Simulation summary

Q: What does DFT-PBEsol give for B_Si in orthorhombic Cr2SiO4 (Fdd2, #43) (sublattice concentration 1/4)?
A: The net spin magnetisation per cell is 1 μB and the max. atomic spin moment ms is 3.926 μB.

Q: What does DFT-PBE give for L12 AuCu3?
A: The density of states within about 0.2 eV of the Fermi energy is 0.279 states/eV per atom.

Q: What does PBE+D3(BJ) give for a 2D form of monoclinic Zn2Sn2Se3Te3 (Cm, #8) (2 layers thick) (remark: doubtful)?
A: The WF is 4.67 eV.

Task: estimate the PET-OMat-S (machine-learned potential) result for orthorhombic KFeCl3 (Pnma, #62).
Answer: volume 24.4 Å³ per atom
When it is measured, the volume is 23.70 Å³/atom (diffraction).

Q: What does PBE+D3(BJ) give for neutral V_Mo (site 1 of 2) in hexagonal NbMo3S8 (P-6m2, #187) (36 atoms/cell)?
A: The density of states within about 0.4 eV of the Fermi energy is 0.409 states/eV per atom.

Q: What does optB88-vdW give for rhombohedral Na2TaNbS6 (R3, #146)?
A: The directionally averaged hole effective mass (harmonic mean) is 0.965 m0.

Task: estimate the PET-OMat-S (machine-learned potential) result for neutral Y_i in monoclinic YNbO4 (P2/c, #13) (24-atom supercell, elemental reference states).
Answer: formation enthalpy 2.14 eV

Task: estimate the PET-OMat-S (machine-learned potential) result for a (11-20)-oriented surface of trigonal Al2NP (P3m1, #156) (d_slab = 5.2 Å).
Answer: surface energy σ 0.68 J/m2

Q: What does TPSS give for β-Nb2N?
A: The density of states within about 0.4 eV of the Fermi energy is 0.406 states/eV per atom.

Task: estimate the DFT-PBE result for the (100) surface of Pd2InSb (Pmma) (10.5 Å film).
Answer: calculated E_gap 0.00 eV

Task: estimate the CHGNet 0.3.0 (machine-learned potential) result for a (11-20)-oriented surface of trigonal CSi3 (P3m1, #156) (d_slab = 11.8 Å).
Answer: surface energy σ 0.66 J/m2

Q: What does DFT-PBEsol give for a (100)-oriented surface of monoclinic PtPdSi (C2/m, #12) (d_slab = 9.8 Å)?
A: The density of states within about 0.2 eV of the Fermi energy is 0.327 states/eV per atom.

Task: estimate the DFT-r2SCAN result for neutral V_Mg in cubic MgCu2 (Fd-3m, #227) (supercell of 24 atoms, under magnesium-rich conditions).
Answer: formation enthalpy 1.61 eV

Task: estimate the DFT-PBEsol result for Bi_Si in orthorhombic HfSiC2 (Cmc21, #36) (at a (10-10) biaxial strain of +1.5% (ordered structure's axes), site fraction 1/8).
Answer: ΔE_sub 3.28 eV

Q: What does PET-OMAD-S (machine-learned potential) give for a (111)-oriented surface of cubic CaCl2 (Fm-3m, #225) (d_slab = 11.5 Å)?
A: The surface energy σ is 0.18 J/m2.

Q: What does DFT-r2SCAN give for Sc_Al in cubic AlN (F-43m, #216) (sublattice concentration 1/27)?
A: The cell length a is 4.389 angstrom, the avg. dopant–NN distance (4 neighbors) is 2.036 angstrom and the ΔV_atom/V_atom is 1.334 %.

Q: What does DFT-r2SCAN give for hexagonal Ti3Co3Si2Ge (P-6, #174) (remark: doubtful: it includes the strain energy of another functional's geometry)?
A: The enthalpy of formation is -0.69 eV atom⁻¹.

Q: What does DFT (LDA) give for the (11-20) surface of Ag2F (P-3m1) (4.3 Å film)?
A: The surface energy σ is 1.06 J/m2.

Task: estimate the HSE06@PBE result for a (100)-oriented surface of tetragonal ordered In0.5Al0.5P (P-4m2, #115) (d_slab = 14.0 Å).
Answer: calculated E_gap 1.67 eV
Experiment gives In0.5Al0.5P (alloy, F-43m) a smallest direct gap of 2.69 eV (film, 5 K).

Q: What does DFT (LDA) give for monoclinic Ge4SSeTe2 (Pm, #6) (remark: doubtful: it includes the strain energy of another functional's geometry)?
A: The enthalpy of formation is -0.12 eV atom⁻¹.

Q: What does DFT-r2SCAN give for HfNi2Sb (P63/mmc)?
A: The volume is 15.5 Å³ per atom.

Task: estimate the PBE+D3(BJ) result for a neutral Se vacancy in WSSe (P-6m2) (24-atom cell).
Answer: calculated largest gap near EF 0.690 eV and calculated electronic gap between occupied and empty levels 0.690 eV
Experimentally, WSSe (P3m1) has an optical gap of 1.84 eV (film, 1 layer, photoluminescence band centre).

Q: What does DFT-r2SCAN give for CuPt-ordered GaP0.5As0.5?
A: The calculated minimum direct band gap is 1.461 eV.
When GaP0.5As0.5 (alloy, F-43m) is measured, the smallest direct gap is 2.04 eV (polycrystal, 1e+17 carriers per cm³, 300 K, electroreflectance).

Q: What does DFT-r2SCAN give for orthorhombic RbHg2 (Imma, #74)?
A: The calculated E_gap is 0.00 eV.